First-principles data

orthorhombic WMo3S2Te6 (space group #44) was studied in r2SCAN+rVV10 (remark: doubtful: it includes the strain energy of another functional's geometry), where its E_f equals -0.42 eV atom⁻¹.
tetragonal AgScF4 (space group #123) (at 16 GPa) was studied in DFT (PBEsol), where its calculated energy band gap equals 1.92 eV.
Within AM05, cubic Sr2HfFeO6 (space group #225) is found to have an average DOS within approximately ±0.2 eV of the Fermi level of 0.375 states/eV per atom, a degree of spin polarisation around EF of -99.99 % and a largest atomic spin magnetic moment of 1.583 μ_B.
trigonal Ba3CdSb2O9 (space group #164) was studied in SevenNet-0 (machine-learned potential), where its incompressibility equals 112 GPa.
hexagonal HfZr (space group #187) (at 4.5 GPa) was studied in DFT (PBEsol), where its relative change in volume ΔV/V0 equals -3.884 %.
Within DFT (PBE), monoclinic PtAgCu4 (space group #6) (+1% biaxial strain in the (001) plane) is found to have an average DOS within approximately ±0.2 eV of the Fermi level of 0.290 states/eV per atom.
orthorhombic cobalt tetraphosphide (CoP4) (space group #71) (at 12 GPa) was studied in SCAN, where its average DOS within approximately ±0.2 eV of the Fermi level equals 0.447 states/eV per atom.
Within PET-OMat-S (machine-learned potential), tetragonal MnFeP (space group #129) is found to have an elastic constant C44 of 83.46 GPa and a Γ-point frequency of the computational cell's topmost phonon branch of 437.8 cm^-1.
monoclinic W4S3Se5 (space group #8) (-3% uniaxial strain along [010]) was studied in PBE+D3(BJ), where its elastic strain energy equals 12.56 meV/atom and its uniaxial tensile stress (negative in compression) equals -7.205 GPa.
In experiments on unstrained Nb3Te4 (P63/m), the volume is 25.69 Å³/atom (diffraction). hexagonal Nb3Te4 (space group #176) (+1.5% biaxial strain in the (0001) plane) was studied in SevenNet-l3i5 (machine-learned potential), where its volume equals 27.0 A^3/atom.
NdCoSeO6 (space group P-31c) was studied in PBE+U, where its volume equals 12.0 A^3/atom.
rhombohedral Al2PAs (space group #160) (+4.5% biaxial strain in the (0001) plane) was studied in HSE06@PBE, where its calculated energy band gap equals 1.89 eV.
LiCdF3 (space group Pm-3m) was studied in SevenNet-0 (machine-learned potential), where its volume equals 17.2 A^3/atom.
Within DFT (r2SCAN), rhombohedral Ag5NBr2 (space group #166) is found to have a volume of 20.9 A^3/atom.
Within DFT (r2SCAN), γ-TiH (space group P42/mmc) (+1.2% biaxial strain in the (001) plane) is found to have a relative change in the (001) interplanar spacing of -1.103 %.
Within GFN1-xTB (tight binding), rhombohedral SnGe7Si2 (space group #160) (-2% biaxial strain in the (0001) plane) is found to have an average DOS within approximately ±0.2 eV of the Fermi level of 0.081 states/eV per atom.
Measurements on SiO2 (P41212) find a C44 of 67.2 GPa (Brillouin scattering), a Poisson's ratio of -0.166 (α-cristobalite, 298 K, isotropic aggregate average from single-crystal elastic constants) and a Debye temperature of 475 K (α-cristobalite, calorimetric, low-temperature limit, approximate). Measurements on SiO2 (P3121) find a transverse speed of sound of 4.09 km/s (295 K, Voigt-Reuss-Hill average of measured elastic constants). Measurements on SiO2 (quartz, P3121) find a longitudinal speed of sound of 5.8 km/s. alpha-cristobalite silicon dioxide was studied in PET-OMat-S+D3(BJ) (machine-learned potential), where its elastic constant C44 equals 67.39 GPa, its Poisson's ratio (Voigt–Reuss–Hill average) equals -0.079, its polycrystalline P-wave velocity equals 4.949 km s⁻¹, its polycrystalline transverse sound velocity equals 3.625 km s⁻¹ and its elastic Debye temperature θD equals 484.2 K.
Within DFT (PBEsol), PtNiGeSi (space group Pm) is found to have an average DOS within approximately ±0.2 eV of the Fermi level of 0.254 states/eV per atom.
monoclinic In4AlP5 (space group #8) was studied in PET-MAD-S 1.6 (machine-learned potential), where its incompressibility equals 67 GPa.
Within DFT (PBE), tetragonal perovskite potassium niobium oxide (+0.75% biaxial strain in the (001) plane) is found to have a calculated minimum direct band gap of 2.391 eV.
Ge2BiSb3Te8 (space group C222) was studied in HSEsol, where its calculated energy band gap equals 0.00 eV.
orthorhombic PZT 50/50 (Pb2ZrTiO6) (space group #25) (-2.25% biaxial strain in the (001) plane) was studied in DFT (PBE), where its calculated energy band gap equals 2.39 eV.
Within PET-OMat-S (machine-learned potential), alpha-tungsten (-1.5% biaxial strain in the (001) plane) is found to have an elastic strain energy of 12.45 meV/atom and a ⟨σ∥⟩ (tension positive) of -8.331 GPa.
Y10Ge3Si3 (space group P-62m) (-1.5% uniaxial strain along [0001]) was studied in PET-OMAD-S (machine-learned potential), where its elastic strain energy equals 1.626 meV/atom and its uniaxial tensile stress (negative in compression) equals -1.440 GPa.
Within DFT (PBEsol), orthorhombic TiWSi4 (space group #38) (-3.6% biaxial strain in the (001) plane) is found to have an average DOS within approximately ±0.2 eV of the Fermi level of 0.554 states/eV per atom, an elastic strain energy of 31.25 meV/atom and a ⟨σ∥⟩ (tension positive) of -9.225 GPa.
Within DFT-LDA, α-LiH2N (space group I-4) (+2.25% shear strain between [001] and [110]) is found to have an electron effective mass m* of 0.54 m_e.
Measurements on unstrained CaBr2 (Pnnm) find a volume of 32.74 Å³/atom (diffraction). Within DFT (PBE), CaCl2-type CaBr2 (space group Pnnm) (+1% uniaxial strain along [010]) is found to have a volume of 33.7 A^3/atom.
Within GW (G0W0@PBE), BaCaYNbO6 (space group F-43m) is found to have a calculated minimum direct band gap of 4.424 eV.
BaCuCoAs2 (space group F222) was studied in DFT (PBE), where its cell parameter a equals 5.841 Å, its unit cell dimension b equals 5.846 Å, its c-axis length equals 12.24 Å, its density equals 6.512 g cm⁻³ and its average nearest-neighbor distance equals 2.616 Å.
Within PET-OMAD-S (machine-learned potential), tetragonal MoVN2 (space group #123) (at 20 GPa) is found to have a volume of 8.7 A^3/atom.
Within DFT (PBE), tetragonal HfSnO4 (space group #88) is found to have an E_f of -2.44 eV atom⁻¹.
Within DFT (PBE), orthorhombic W2TeO9 (space group #65) is found to have an E_f of -1.68 eV atom⁻¹.